triclinic potassium chromium fluoride K2Cr3F9 (P1) was studied in r2SCAN+U, where its average volume per atom equals 14 Å^3/atom.

Within r2SCAN, cubic lanthanum iridium silicide LaIrSi (P213) is found to have an average volume per atom of 22 Å^3/atom. When it is measured, the volume is 21.47 Å³/atom (diffraction).

hexagonal cesium scandium bromide CsScBr3 (P63/mmc) was studied in r2SCAN+rVV10, where its average volume per atom equals 32 Å^3/atom.

tetragonal LaThTe2Cl3 (P4/nmm) was studied in r2SCAN+rVV10, where its average volume per atom equals 28 Å^3/atom.

Within r2SCANh, HfTiO4 (Cmmm) is found to have an average volume per atom of 11 Å^3/atom.

tetragonal bismuth zinc oxide Bi2ZnO6 (P42/mnm) was studied in LDA, where its average volume per atom equals 12 Å^3/atom.

Zn2GaPN4 (I-42m) was studied in r2SCAN, where its average volume per atom equals 11 Å^3/atom.

NpF5 (I4/m) was studied in r2SCAN, where its average volume per atom equals 16 Å^3/atom.

Within r2SCAN+rVV10, cubic SbXeBr3 (I213) is found to have an average volume per atom of 40 Å^3/atom.

Within r2SCAN+rVV10, Tl2Ba2O3 (R-3m) is found to have an average volume per atom of 22 Å^3/atom.

ThOBr2 (P63/mmc) was studied in rev-vdW-DF2, where its average volume per atom equals 25 Å^3/atom.

Within r2SCAN, ScZrAs2 (R-3m) is found to have an average volume per atom of 20 Å^3/atom.

trigonal lutetium copper selenide LuCuSe2 (P3m1) was studied in r2SCAN, where its average volume per atom equals 22 Å^3/atom.

CaAuSb (P63mc) was studied in PBE, where its average volume per atom equals 25 Å^3/atom. Experimentally, CaAuSb (P63/mmc) has a volume of 23.85 Å³/atom (diffraction).

triclinic CaFeSbBr7 (P-1) was studied in r2SCAN+rVV10, where its average volume per atom equals 32 Å^3/atom.

ZrSnF6 (Fm-3m) was studied in r2SCAN, where its average volume per atom equals 22 Å^3/atom. In experiments on ZrSnF6 (P2/c), the volume is 13.83 Å³/atom (295 K, diffraction).

rhombohedral NaGeH3 (R3m) was studied in r2SCAN, where its average volume per atom equals 17 Å^3/atom.

tetragonal lead manganese oxide PbMnO3 (P4mm) was studied in r2SCAN+U, where its average volume per atom equals 12 Å^3/atom.

Within r2SCAN+U, K2FeIO6 (P-3m1) is found to have an average volume per atom of 16 Å^3/atom.

orthorhombic lead copper manganese oxide PbCuMn2O6 (Cmmm) was studied in r2SCAN+U, where its average volume per atom equals 11 Å^3/atom.

Within HSE06+D3, trigonal zinc manganese oxide Zn3MnO4 (P3m1) is found to have an average volume per atom of 12 Å^3/atom.

Within r2SCAN, orthorhombic lithium copper mercury oxide Li4CuHgO4 (Pmm2) is found to have an average volume per atom of 11 Å^3/atom.

cubic intermetallic ZrZn (Pm-3m) was studied in r2SCAN+rVV10, where its average volume per atom equals 18 Å^3/atom. When ZrZn (Pm-3m) is measured, the volume is 18.56 Å³/atom (diffraction).

Within r2SCAN+rVV10, orthorhombic lithium calcium fluoride LiCaF3 (Cmcm) is found to have an average volume per atom of 12 Å^3/atom.